Calculated properties

amorphous indium gallium zinc oxide with an atomic ratio of In:Ga:Zn = 2:2:1, In atom (bonded to 5 O; 2.78 Å from the defect) at interstitial H (charge -1; as a hydroxyl; nearest metals In at 2.6 Å, Ga at 2.7 Å, In at 2.8 Å, In at 2.9 Å and In at 2.9 Å); LAK on r²SCAN geometries (remark: such values missed their lab check, which had only other elements; a learned potential made the glass; the structure isn't a minimum in HSE06; metals trap two of the electrons, and in HSE06 such forms are almost never as stable as charge +1; includes a lasting rearrangement of the glass); indium-115 quadrupolar coupling C_Q 264 MHz
Y2CH2 (P-3m1); r2SCAN meta-GGA; lattice parameter a 3.665 Å; c-axis lattice parameter 6.005 Å; vs observed: a = 3.656, c = 5.997 Å (diffraction)
gaseous SiCl(OMe), name: chloro(methoxo)silicon; ωB97M-V without VV10//ωB97X-D3(BJ); μ 1.66 D
surface reaction CHCHCCH* + O* ⟶ CHCCHC* + OH* on the Ir(211) slab; rev-vdW-DF2 (remark: not checked against measurements); ΔE_rxn (species adsorbed separately) 0.27 eV
diamond cubic silicon (Fd-3m), Co_Si, total magnetic moment 1 μB for q = 0 and 2 μB for q = -1; HISS (remark: may be a broken-symmetry spin state; such values missed their lab check); FWHM at 0 K of the luminescence from electron capture by a centre of charge 0 0.12 eV; FWHM at 0 K of the luminescence from hole capture by a centre of charge -1 0.10 eV
half-monolayer (2×1) phase of O in triply coordinated sites on Mo(110), surface Mo atom (bonded to 14 Mo; 3.4 Å below the surface's top heavy atom; one of 16 alike); r²SCAN+rVV10; minimum bond distance r_min(Mo–Mo) 2.71 Å; largest bonded Mo–Mo distance 3.15 Å
a 4-layer stack of MoSe2 in AbA BcB CaC AcA stacking, sites lettered from the bottom, anions in capitals; rev-vdW-DF2 (remark: not checked against measurements); electrostatic potential offset of layer 2 relative to layer 1 (averaged over each layer's atoms, layers labelled from the bottom) -43.7 mV; electrostatic potential offset of layer 3 relative to layer 2 (averaged over each layer's atoms, layers labelled from the bottom) -54.2 mV; electrostatic potential offset of layer 4 relative to layer 3 (averaged over each layer's atoms, layers labelled from the bottom) -11.7 mV
RuAl(110) (clean surface), C atom (in C2H5Ga; bonded to 3 H and C) of reacted GaEt3 (split into C2H5Ga (on Al and Ru) and 2 × C2H5 (on Ru)), 1.00 nm⁻² coverage; RPBE ΔSCF on r²SCAN+rVV10 geometries (remark: not checked against measurements; other products may be lower; the hole is probably overscreened in this small cell; a charge-transfer final state, so the main line may lie higher); C 1s binding energy shift relative to C bonded to 3 H and C in gas-phase triethylgallium, after adding the work function of the adsorbate-free surface -0.61 eV
OSG network (SiCOH) of composition Si30C10O55H30 with a third as many CH3 groups as silicon atoms, one Kr atom, saddle-point configuration at one amorphous cell's bottleneck, nearest atom 1.07 Å from the bottleneck center in the gas-free matrix, minimum penetrant–matrix distance Kr–H 2.66 Å; r²SCAN+rVV10 (remark: the glass is a bond-switching model); highest harmonic eigenfrequency of the guest with the glass immobilised 110 cm-1; harmonic vibrational frequency of the guest's 2nd highest mode with the glass atoms frozen 50 cm-1
bare tetragonal W2N(001), of the β-Mo2N type, reaction SiMe3(NMe2) → C5H14NSi* + H* (by C-H scission, on the surface's metal atoms; SiMe3(NMe2) = (dimethylamino)trimethylsilane), 1.46 nm² supercell; RPBE//r²SCAN+rVV10 (remark: r2SCAN+rVV10 missed its lab check on barriers; a structure isn't fully relaxed; its electronic state is in doubt; the slab has a lower form); activation barrier from the adsorbed state 0.73 eV; ETS relative to the separated reactants 1.18 eV
near-interface N dangling bond back-bonded to three Ga for Si3N4 on polar GaN faces, 0.9 Å into the GaN from interface 2, the N face, (000-1), of GaN against Si3N4, total charge 0, reaction: N• + H2 → N-H + H; HSE06 hybrid DFT (remark: one path at one site in one model; the released atom ends up bonded, not free; not checked against measurements); ETS − E(DB⁰) − E(H2, gas) 0.83 eV; EFS relative to neutral DB + H2(g) -0.36 eV; total-energy change from separated reactants to separated products -0.21 eV
amorphous Si3N4 surface with 4.3 NH2 nm⁻² and 4.3 NH nm⁻², reaction [C2F3O2]* + HfCl4 → Cl* + [C2F3O2]HfCl3 at a full inhibitor layer of CF3COOH (bound by CF3COOH + NH2* → C2O2F3* + NH3; 3.4 per nm²), 1.16 nm² supercell; HSE06-D3(BJ)//r²SCAN+rVV10 (remark: not checked against measurements; its edge-sharing tetrahedra may be unusually reactive; one patch of a glass that a learned potential made; the slab has a lower form); ETS relative to the separated reactants 0.99 eV; activation barrier from the adsorbed state 2.02 eV; ΔE_rxn (separated reactants → adsorbed products) -0.01 eV; overall energy change of reaction from isolated reactants to isolated products 0.34 eV
shorted metal-ferroelectric-metal structure of Pca2_1 Hf0.5Zr0.5O2(111) with Ru(0001) as top and bottom electrodes, 6 cation planes thick, ordered alloy, hcp Ru strained to fit the film, abrupt single-domain model, polarization counted from cubic fluorite, with W in place of all the outermost cations and 1 O added for each outermost cation at its top interface; PBEsol on r²SCAN+rVV10 geometries (remark: not checked against measurements; such voltages were far off in lab checks, mostly with the wrong sign); built-in voltage Vbi (top minus bottom electron barrier, D = 0) -0.27 V
bare amorphous Al2O3, surface Al atom (bonded to 5 O; 0.9 Å below the surface's top heavy atom); HSE06 ΔSCF on r²SCAN+rVV10 geometries (remark: one small patch, and a learned potential made the glass; its calibration, in a metal, may not carry over); Al 2p3/2 BE (vs. E_vac, one-point calibration to experiment) 79.75 eV
H3PO4-promoted aqueous-phase hydrolysis of the Si-Ge linkage in the Si(GeH3)(OH)2-GeH3 cluster representing SiGe, 3 additional explicit H₂O, etchant at 1 mol L⁻¹, associative reaction path; LC-ωPBE-D3(BJ)/SMD//B3LYP-D4 (remark: this method missed its lab check); ΔG of the reactant complex vs. separated reactants (25 °C) 23.8 kJ/mol; Gibbs free energy of the first transition state (Si-O bond formation) relative to the separated reactants at 25 °C 74.5 kJ/mol; free energy of intermediate 1 (adduct) at 25 °C with respect to the separated reactants 71.3 kJ/mol; Gibbs free energy ΔG at 25 °C of the second transition state, in which the Si–Ge bond breaks and H is transferred, referenced to infinitely separated reactants 97.6 kJ/mol; G(INT2) − G(separated reactants) at 25 °C (bond broken, new group on the center) 82.5 kJ/mol; relative free energy of TS3 (2 H transfers, 25 °C, isolated reactants = 0) 82.7 kJ/mol
adsorbate-free TiN(100) paired with non-crystalline SiO2 bearing 4.1 OH per square nanometre, initial uptake of MoOCl4 after the inhibitor aniline (100 Pa; a full layer wherever it stays), p_precursor = 10 Pa; transition-state theory on rev-vdW-DF2//r²SCAN+rVV10 (no better than guessing on published processes) (remark: this method missed its lab check on sticking probabilities; first steps on ideal surfaces, not a film's selectivity; one patch of a glass that a learned potential made; the limits are for a further step that takes 1 s or no time; the slab has a lower form; this approach missed its lab check on selectivity; uptake on TiN(100) is rough); lower bound of log10 of the TiN(100)-to-SiO2 uptake-rate ratio at 250 °C -11.8; lower bound of log10 of the TiN(100)-to-SiO2 uptake-rate ratio at 400 °C -12.2; lower bound of log10 of the TiN(100)-to-SiO2 uptake-rate ratio at 550 °C -12.4; upper bound on log10(r_TiN(100)/r_SiO2) at 250 °C -5.1; upper bound on log10(r_TiN(100)/r_SiO2) at 400 °C -4.2; upper bound on log10(r_TiN(100)/r_SiO2) at 550 °C -3.6
molybdenite (molybdenum disulfide) (P63/mmc), Cl_S; r²SCAN+rVV10 (remark: this charge state isn't settled); closest chlorine–molybdenum distance, charge state -1 2.51 Å; off-centre displacement of the Cl atom at charge -1 0.24 Å
m-Hf0.5Zr0.5O2 (111) slab in vacuum (P21/c, 5 cation layers), alternating Hf and Zr planes, 1 H2O adsorbed per 49 Å² cell on each surface; PBEsol on r²SCAN+rVV10 geometries (remark: the same calculation in r2SCAN+rVV10 missed its lab check); E_surf (mean of both faces, relative to the crystal and free H2O at 0 K) 0.8 J/m²; binding energy per adsorbed H2O relative to the pristine film (negative for favorable binding) -1.643 eV
low quartz (silica), Zr_Si, charge -1, spin 1/2, about C2 symmetry, nucleus: Si with 4 O at 1.60 to 1.62 Å, 4.96 Å from the atom with the most spin, mean of 2 alike; HSE06 hybrid DFT (remark: a lower, rearranged state exists); net unpaired spin inside the atomic Voronoi polyhedron 0.001 electrons
In and Y co-doped wurtzite AlN (8.33% and 8.33% of cation sites, respectively), zero pressure, one Al40In4Y4N48 SQS; r²SCAN+rVV10; mean qB(Al) 2.49 e; mean qB(In) 1.55 e; mean qB(Y) 1.96 e; mean qB(N) -2.37 e
a-InGaZnO4 surface, OH coverage 6.9 nm⁻², reaction O-Sn(iPr)(NMe2)2* + H2O → O-Sn(iPr)(NMe2)(OH)* + HNMe2 (co-reactant's ligand exchange; following O-H* + Sn(iPr)(NMe2)3 → O-Sn(iPr)(NMe2)2* + HNMe2; the grafted Sn is bonded to two O of the surface), 1.16 nm² surface cell; r²SCAN+rVV10 (remark: one patch of a glass that a learned potential made); net charge of the reacting Sn atom from Bader analysis of the transition state 2.14 e; net charge of the reacting N atom from Bader analysis of the transition state -1.20 e; net charge of the reacting O atom from Bader analysis of the transition state -1.23 e; net charge of the reacting H atom from Bader analysis of the transition state 0.55 e
LiPd2Sn (Fm-3m), r²SCAN geometry; r²SCAN with spin–orbit coupling (remark: the lattice has imaginary phonons at 295 K in one or more functionals); ρλ at constant λ 8.30 ×10⁻¹⁶ Ω m²
reaction AlH(EtCp)* → AlH* + (EtCp)* on Al/Ni-terminated NiAl(110); optB88-vdW//rev-vdW-DF2 (remark: the same calculation in rev-vdW-DF2 missed its lab check); intrinsic activation energy of the surface step, from the adsorbed reactant 1.51 eV
unpassivated clean AlN(10-10) surface, reaction Sc (adatom) + Al (top layer) → Sc (top layer) + Al (adatom) (incorporation of an adatom), 1.23 nm² surface cell; HSE06-D3(BJ)//r²SCAN+rVV10 (remark: not checked against measurements); E_inc (negative = favorable) -0.61 eV